Calculated properties

Within HSE06 hybrid DFT, monoclinic Ba3ScSb3 in P21/c, monoclinic is found to have a calculated VBM–CBM gap of 1.60 eV.
Cu2GeSe3 in P31m was studied in r2SCAN meta-GGA, where its atomic volume equals 21.8 Å³ per atom. In the lab, Cu2GeSe3 (Cc) shows a volume of 21.48 Å³/atom (293 K, diffraction).
rhombohedral Rb3Mn2H9 in R-3c, rhombohedral was studied in r2SCAN meta-GGA, where its electron density-of-states effective mass equals 7.9 m₀, its effective density of states at the conduction band edge at 300 K equals 5.6e+20 per cm³, its gap to the next-higher conduction band in the same spin channel equals 0.00 eV, its effective mass (holes) equals 11 m₀, its density-of-states mass md* for holes equals 13 m₀ and its effective density of states for holes at T = 300 K equals 1.2e+21 per cm³.
orthorhombic BiGa2SbO8 in Cmmm, orthorhombic was studied in r2SCAN meta-GGA, where its Ga quadrupolar coupling magnitude equals 13.7 MHz, its highest-frequency Ga NQR line equals 6.91 MHz, its electric field gradient Vzz at Sb equals -7.61 ×10²¹ V/m², its asymmetry parameter η of the Sb EFG tensor equals 0.96, its Sb quadrupolar coupling magnitude equals 99.9 MHz and its highest-frequency Sb NQR line equals 26.6 MHz.
Within r2SCAN+rVV10, Ta2VSe2S4 in R3m is found to have a NN Ta–S separation of 2.47 Å and a NN V–Se separation of 2.49 Å.
Within r2SCAN meta-GGA, LaCu5Ga7 in Imm2 is found to have an electron occupation of the 4s subshell per gallium atom of 1.1, a DOS-weighted average of E − EF over occupied Ga 4s states of -6.64 eV, an electron occupation of the 4p subshell per gallium atom of 2.2 and a DOS-weighted average of E − EF over occupied Ga 4p states of -4.07 eV.
tetragonal Y4SbTe3 in I4/mmm, tetragonal was studied in r2SCAN+rVV10, where its mean Bader atomic volume of yttrium equals 17.2 Å³, its mean Bader atomic volume of antimony equals 42.1 Å³ and its mean Bader atomic volume of tellurium equals 40.6 Å³.
hexagonal YCo3Ga2 in P6/mmm, hexagonal was studied in r2SCAN meta-GGA, where its CIE L* equals 79, its color coordinate a* equals -2, its b* value equals 3 and its C*ab equals 3.
Within HSE06 hybrid DFT, rhombohedral Sr3CaMnO6 in R-3c, rhombohedral is found to have a calculated VBM–CBM gap of 4.09 eV.
Within r2SCAN shifted to the HSE06 gap, K2YPuO4 in P2/m is found to have a calculated excess of the optical onset over the energy gap of 0.03 eV, an optical absorption edge at 10 μm⁻¹ (direct transitions only) of 3.32 eV, a direct contribution to the absorption coefficient at 589 nm of 0.00 per μm and an ideal PCE at 0.5 μm absorber thickness (direct transitions only) of 8.4 %.
Within r2SCAN+rVV10, triclinic C26H20B2Br2N4O4 in P-1, triclinic is found to have an electron occupation of the 2p subshell per carbon atom of 2.8, a DOS-weighted average of E − E_VBM over occupied C 2p states of -4.70 eV, an electron occupation of the 1s subshell per hydrogen atom of 0.6, a DOS-weighted average of E − E_VBM over occupied H 1s states of -5.73 eV, an electron occupation of the 2p subshell per boron atom of 1.3 and a DOS-weighted average of E − E_VBM over occupied B 2p states of -4.37 eV.
monoclinic FrWCl6 in C2/c, monoclinic was studied in r2SCAN+U+rVV10 shifted to the HSE06 gap, where its n(589 nm) at 4° from c equals 2.28, its index of refraction for b-polarized light (589 nm) equals 2.31 and its n(589 nm) nearly ⊥ bc equals 2.33.
Within r2SCAN meta-GGA, hexagonal Pr5Sn3 in P63/mcm, hexagonal is found to have a resistivity–mean free path product along the worst axis of 51.8 ×10⁻¹⁶ Ω m² and a current spin polarisation P of 38 %.
orthorhombic Mn2FeO5 in Cmcm, orthorhombic was studied in r2SCAN+U, where its avg. Bader charge (Mn) equals 1.93 e, its avg. Bader charge (Fe) equals 1.91 e and its avg. Bader charge (O) equals -1.15 e.
Iridium-193 Mössbauer spectra of trigonal BaGaIrO6 in P312, trigonal was studied in r2SCAN meta-GGA, where its Ir IS vs. Ir metal equals 1.62 mm/s.
monoclinic SrNi2 in C2/m, monoclinic was studied in r2SCAN meta-GGA, where its resistivity–mean free path product along the worst axis equals 63.1 ×10⁻¹⁶ Ω m².
Within r2SCAN meta-GGA, monoclinic Cu3SbS3 in P21/c, monoclinic is found to have a mean Bader atomic volume of copper of 13.8 Å³, a mean Bader atomic volume of antimony of 23.6 Å³ and a mean Bader atomic volume of sulfur of 22.7 Å³.
Within r2SCAN+U, Ag2MgFeF7 weberite is found to have a hole effective mass along a of 17 m₀, a c-axis hole effective mass of 18 m₀ and a hole eff. mass (b direction) of 42 m₀.
Ag7In2Sn2 in C2/m was studied in r2SCAN meta-GGA, where its density of electronic states at εF equals 0.33 per eV per atom.
Within r2SCAN meta-GGA, HfVN in P4/nmm is found to have an electron occupation of the 5d subshell per hafnium atom of 2.5, a DOS-weighted average of E − EF over occupied Hf 5d states of -3.80 eV, an electron occupation of the 3d subshell per vanadium atom of 3.9, a DOS-weighted average of E − EF over occupied V 3d states of -1.54 eV, an electron occupation of the 2p subshell per nitrogen atom of 4.1 and a DOS-weighted average of E − EF over occupied N 2p states of -5.43 eV.
Within r2SCAN+U, RaLa2Mn2O7 in I4/mmm is found to have a reflectance dip wavelength of 500 nm and a dip reflectivity R_dip of 8 %.
Within r2SCAN meta-GGA, tetragonal Pd5Cu4Au in P4/mmm, tetragonal is found to have an interband ε2 averaged over 800–2500 nm of 26.
Within r2SCAN meta-GGA, triclinic Au6GaSi in P-1, triclinic is found to have an avg. Bader charge (Au) of -0.31 e, an avg. Bader charge (Ga) of 0.76 e and an avg. Bader charge (Si) of 1.09 e.
hexagonal Na2Ba6Cr2Ru2O17 in P63/mmc, hexagonal was studied in r2SCAN meta-GGA, where its calculated smallest direct gap equals 0.37 eV.